Computed values

| compound | symmetry | system | method | remark | result | measured |
|---|---|---|---|---|---|---|
| CdZn₄Se₂Te₃ | R3m | under uniaxial strain of +2% in the [11̄00] direction | Stillinger-Weber (force field) | - | frequency of the lowest Γ-point optical mode (negative values denote imaginary frequencies) 32.51 1/cm | - |
| CaCu2Ga3 | P6/mmm | - | HSE03 | - | electronic DOS in a window of about ±0.2 eV centered on the Fermi energy 0.239 states/eV per atom | - |
| CsAgSnCl₆ | P312 | +6.75% [112̄0]/[11̄00] shear strain | DFT (PBEsol) | without LO-TO splitting | top zone-centre optical mode 293 1/cm | - |
| LaRu₂Ge₂ | I4/mmm | - | r2SCAN meta-GGA | without LO-TO splitting | top zone-centre optical mode 284 1/cm | - |
| ordered AlP₀.₅As₀.₅ | P4̄m2 | (110)-plane biaxial strain: -2% | HSE06 hybrid DFT | - | calculated minimum direct band gap 1.975 eV | - |
| Ru₄NiAu | P4/mmm | - | GAM | - | electronic DOS in a window of about ±0.2 eV centered on the Fermi energy 1.220 states/eV per atom; spin polarisation near the Fermi level -9.59 %; largest atomic spin magnetic moment 0.556 μB | - |
| MoN₂ | P6̄m2 | - | DFT (PBEsol) | - | mean atomic volume 9 Å³ per atom | - |
| Ge5Si | I-4m2 | - | SOGGA | - | mean atomic volume 22 Å³ per atom | - |
| Y₂ScInN₄ | Pmmm | P = 5 GPa | DFT (PBEsol) | - | mean atomic volume 13 Å³ per atom | - |
| PdAu2Zn2 | R-3m | at 4.5 GPa | r2SCAN meta-GGA | - | lattice parameter along the a axis 4.280 Å; unit-cell edge length c 14.18 Å; theoretical density 13.97 g/cm^3; ⟨dNN⟩ 2.603 Å; shortest Au–X distance (X in the first shell) 2.594 Å; longest Au bond length in the first coordination shell 3.237 Å | - |
| Sc₂ZnGeO₆ | R3 | +3.6% [112̄0]/[11̄00] shear strain | r2SCAN+D3(BJ)-ATM | - | calculated minimum direct band gap 4.122 eV | - |
| IrCu8 | I4/mmm | - | HSE06 hybrid DFT | without LO-TO splitting | top zone-centre optical mode 224 1/cm | - |
| BeHgS2 | Cm | -0.75% biaxial strain in the (001) plane | r2SCAN+D3(BJ)-ATM | - | calculated band gap Eg 1.5 eV | - |
| GaTaO₄ | Cmmm | - | HSE06 hybrid DFT | - | lattice parameter along the a axis 6.471 Å; b 6.694 Å; unit-cell edge length c 3.024 Å; theoretical density 7.979 g/cm^3; ⟨dNN⟩ 1.975 Å; shortest O–X distance (X in the first shell) 1.969 Å | - |
| InAlS3 | C2/m | - | RS-DDH | - | calculated band gap Eg 2.8 eV | - |
| Ag₂ZnSiS₂Te₂ | Fmm2 | - | DFT (PBEsol) | - | frequency of the lowest Γ-point optical mode (negative values denote imaginary frequencies) 28.68 1/cm | - |
| ZrNbRe2 | P4/mmm | +1.12% shear strain between [100] and [001] | HSE06 hybrid DFT | - | frequency of the lowest Γ-point optical mode (negative values denote imaginary frequencies) 127.7 1/cm | - |
| ordered Mg₀.₇₅Zn₀.₂₅Se | R3̄m | - | r2SCAN+D3(BJ) | - | orientationally averaged effective hole mass (harmonic average) 0.607 m0 | - |
| V3Mo3Al2C4 | P3m1 | - | HSE06 hybrid DFT | doubtful: it includes the strain energy of another functional's geometry | formation energy from the elements -0.3 eV per atom | - |
| Ru₂Al₃ | I4/mmm | - | DFT (PBEsol) | - | bulk resistivity × MFP, c direction 31.04 10⁻¹⁶ Ω m² | - |
| LaAgO₃ | R3̄c | at the lattice parameters of LaCuO₃ | SevenNet-l3i5 (machine-learned potential) | without LO-TO splitting | top zone-centre optical mode 748 1/cm | - |
| tetradymite-type Bi₂Se₂Te | - | (0001)-plane biaxial strain: +1.5%, cell clamped out of plane | r2SCAN+D3(BJ) | without LO-TO splitting | top zone-centre optical mode 165 1/cm | unstrained Bi2Se2Te (rhombohedral tetradymite-type, R-3m): highest zone-centre phonon 159 cm⁻¹ (300 K, polarised micro-Raman) |
| RbK₂OCl | P4/mbm | - | HSE06 hybrid DFT | - | optical absorption threshold at 10 per micron 5.164 eV; optical reflectance for 589 nm light 6.097 %; real part of the complex refractive index at 589 nm 1.656; extinction coefficient at 589 nm 0.010; real part of the complex refractive index at 193 nm 1.737; extinction coefficient at 193 nm 0.234 | - |
| Ta2ZrCN2 | P3m1 | - | r2SCAN meta-GGA | - | theoretical density 12.08 g/cm^3; ⟨dNN⟩ 2.212 Å; lattice parameter along the a axis 3.174 Å; unit-cell edge length c 7.769 Å; mean distance between the tantalum site and the 6 closest atoms 2.212 Å | - |